Benchmark for Heusler NdAg2In

### Volume
| source | value | notes |
|---|---|---|
| r2SCAN | 22.24 Å³/atom | calculated |
| measured | 21.84 Å³/atom | diffraction |